Calculated properties

1. AlInSe2 (Cc): PBEsol cell length a 9.690 Å, unit cell dimension b 8.685 Å, length of lattice vector c 6.434 Å, crystal density 4.827 g/cm3, mean NN distance 2.538 Å, ∠(a, c) of the conventional cell 130.4 degrees
2. MoSi3C4 (Fmm2): r2SCAN computed bandgap 0.0 eV
3. (11-20) In4P3As surface (P3m1), 10.5 Å thick layer: HISS computed bandgap 2.1 eV
4. Ba2MgH6 (Fm-3m), (111) surface, 18.4 Å film: rev-vdW-DF2 (remark: doubtful: it includes the strain energy of another functional's geometry) surface energy 0.4 J m⁻²
5. Ga3InSb4 (Pmm2), neutral gallium on the antimony site (next to 4 Ga), 32-atom supercell, referenced to the pure elements: HSE06 (remark: doubtful: it includes the strain energy of another functional's geometry) formation enthalpy 1.8 eV
6. (110) PtRu3GeSi3 surface (P4mm), 6.3 Å thick layer: MACE-MPA-0 (machine-learned potential) surface energy 1.0 J m⁻²
7. MgScCo4B4 (P4/mmm), Ag substituting for Mg, 1 in 4: r2SCAN+rVV10 substitution energy 1.4 eV
8. SrSiS3 (Pm-3m): r2SCAN N(E) within ~0.4 eV of EF 0.366 states/eV per atom
9. WMo2VSe8 (Pmm2), neutral H interstitial, 24-atom cell, from the pure elements: LDA (remark: doubtful: it includes the strain energy of another functional's geometry) formation enthalpy -0.5 eV
10. Cr2Ti3NbN6 (P3m1), neutral Ti vacancy (site 3 of 3), 48-atom cell, from the pure elements: PBEsol formation enthalpy 3.5 eV
11. HfCs2Br4ClI (I4mm): PET-OMat-S+D3(BJ) (machine-learned potential) Debye characteristic temperature from elastic data 112.5 K
12. CsAuTeSe2 (C2/c): OFR2 (remark: doubtful) mh* (harmonic average over directions) 1.613 mₑ
13. orthorhombic AgCNS, substitutional tin on the sulfur site, sublattice concentration 1/8: SOGGA computed maximum gap around the Fermi energy 0.919 eV, computed energy gap between occupied and unoccupied states 0.000 eV; vs experiment: AgCNS (C2/c): band gap = 3.4 eV (powder, nanostructure, diffuse reflectance)
14. Nb2Ta5C7 (R-3m), substitutional boron on the carbon site (site 2 of 4), x_B = 14.3%: PBEsol N(E) within ~0.4 eV of EF 0.324 states/eV per atom
15. SnVNbTi (F-43m): PBEsol frequency of the lowest Γ-point optical mode (negative values denote imaginary frequencies) 170.4 cm-1
16. ZrLaSi (P4/nmm): PBEsol formation energy from the elements -0.6 eV per atom
17. (11-20) IrMgSrO6 surface (P312), 7.8 Å thick layer: r2SCAN mean NN distance 1.861 Å, slab thickness between the outermost nuclei 8.008 Å, minimum distance between any two atoms 1.473 Å
18. Ge5S2Se2Te (R3m): r2SCAN electron effective mass m* 0.26 mₑ
19. Sn3PbTe3Se (Amm2): PBEsol formation energy from the elements -0.3 eV per atom
20. In2Ni4TiZr3Sb2 (C2): PET-OMat-S (machine-learned potential) volume per atom 19 Å3/atom
21. gamma-Ta2Ba4O9 (P63/m), substitutional manganese on the tantalum site, sublattice concentration 1/4: HSE06 computed maximum gap around the Fermi energy 2.177 eV, computed energy gap between occupied and unoccupied states 1.571 eV, total magnetization of the cell 2 Bohr magnetons, largest local magnetic moment (spin contribution) 2.085 Bohr magnetons
22. NbTlNa2O4 (I-42m), substitutional tin on the niobium site, sublattice concentration 1/4: r2SCAN cell length a 5.812 Å, length of lattice vector c 7.732 Å, mean dopant-site bond length (CN = 4) 1.977 Å, relative change in mean atomic volume -0.615 %
23. ZnCu4Ni4 (I4/mmm): PBEsol (remark: without LO-TO splitting) top zone-centre optical mode 263 cm-1
24. (100) NiPtFe2 surface (I4/mmm), 7.3 Å thick layer: r2SCAN mean NN distance 2.539 Å, slab thickness between the outermost nuclei 5.561 Å, minimum distance between any two atoms 2.504 Å
25. Bi3Ba5 (P63/mcm), substitutional lanthanum on the barium site (14-fold site), sublattice concentration 1/20: PBEsol N(E) within ~0.4 eV of EF 0.637 states/eV per atom
26. In3Ni2 (P-3m1), substitutional vanadium on the nickel site, sublattice concentration 1/12: PBEsol N(E) within ~0.4 eV of EF 0.432 states/eV per atom, spin polarisation of the electronic states near the Fermi level 6.10 %, largest local magnetic moment (spin contribution) 1.885 Bohr magnetons
27. (010) AlIn2P3 surface (Cm), 6.1 Å thick layer: HSE06 computed minimum direct energy gap 1.387 eV
28. Al4PtRh3 (P4/mmm): r2SCAN N(E) within ~0.4 eV of EF 0.293 states/eV per atom
29. (001) lithium superoxide surface (Pa-3), 4.8 Å thick layer: rev-vdW-DF2 N(E) within ~0.2 eV of EF 0.926 states/eV per atom
30. Bi2Te2Se (Cm): r2SCAN+D3(BJ) volume per atom 33 Å3/atom
31. CuPd9Pt2 (P4/mmm): r2SCAN+SOC N(E) within ~0.4 eV of EF 1.383 states/eV per atom
32. (001) Ge2Si5 surface (C2/m), H-passivated thin film, t = 17.6 Å: HSE06 EA 3.5 eV